Compound & Space group & System & Functional & Remark & Result & lab value \\
\hline
Ba2RuFeS6 & Fm-3m & - & PBEsol & - & mean density of states in a window of roughly ±0.2 eV centred on EF 0.936 states/eV per atom; spin polarization near the Fermi level -9.23 %; largest local spin magnetic moment μ_spin 2.824 μ_B & - \\
Li2 Mg1 Na2 Te4 Zn1 & Cm, No. 8 & uniaxially strained by +1.2% along [010] & r2SCAN+rVV10 & - & volume per atom 26.8 Å^3/atom & - \\
Mn1 Ni2 & C2/m, No. 12 & - & PBEsol & - & mean density of states in a window of roughly ±0.4 eV centred on EF 1.175 states/eV per atom; largest local spin magnetic moment μ_spin 2.721 μ_B & - \\
Mn1 Pt1 Rh2 & P4/mmm, No. 123 & under 2.5 GPa & r²SCAN & - & net spin moment 0.98 μB/atom & - \\
Zr2Au4Zn3 & C2/m & - & vdW-DF3-opt1 & - & mean density of states in a window of roughly ±0.2 eV centred on EF 0.454 states/eV per atom & - \\
C2H3AuClN & P21/m, No. 11 & - & evGW0@r2SCAN & - & computed Eg 6.04 eV & - \\
C2 Hf1 V2 & P3m1, No. 156 & keeping the HfTi2C2 lattice & r²SCAN & - & net spin moment 0.30 μB/atom & - \\
Cs1 Pd1 Rb1 Si2 & P3m1, No. 156 & - & LMBJ & - & direction-averaged hole mass mh (harmonic mean) 0.673 m₀ & - \\
Au4 Sn1 Sr1 & F-43m, No. 216 & - & BEEF-vdW & - & aggregate compressional wave velocity VP 2.789 km/s; transverse acoustic velocity vT in polycrystalline form 1.264 km/s; Debye temperature (elastic) 149.4 K & - \\
Al6 Mn1 Pb2 & P-62m, No. 189 & - & HISS & - & mean density of states in a window of roughly ±0.2 eV centred on EF 0.308 states/eV per atom; spin polarization near the Fermi level -6.80 %; largest local spin magnetic moment μ_spin 3.333 μ_B & - \\
BaSrTi2Sn4O12 & I4mm & +2% biaxial strain in the (001) plane & PBEsol & - & computed Eg 1.36 eV & - \\
TiVGe2 & Pmm2 & -1.5% biaxial strain in the (100) plane & r²SCAN & - & first-shell V bond distance (max.) 2.996 Å; ε⊥ (normal to the (100) plane) 2.521 % & - \\
Mg4Li3Ge & R-3m & - & HSE06 & - & computed Eg 0.00 eV & - \\
Ge2 Rh2 U1 & P4/nmm, No. 129 & - & MS-B86bl & not the ground state & mean density of states in a window of roughly ±0.2 eV centred on EF 1.770 states/eV per atom; spin polarization near the Fermi level 68.09 %; largest local spin magnetic moment μ_spin 2.030 μ_B & - \\
Se2 Ti1 & R-3m, No. 166 & - & rev-vdW-DF2 & - & volume per atom 22.3 Å^3/atom & Se2 Ti1 (P-3m1): volume = 21.60 Å³/atom (diffraction) \\
Cu1 Mg5 Rh1 & P4/mmm, No. 123 & - & PBEsol & without LO-TO splitting & highest optical phonon frequency at Γ 321 1/cm & - \\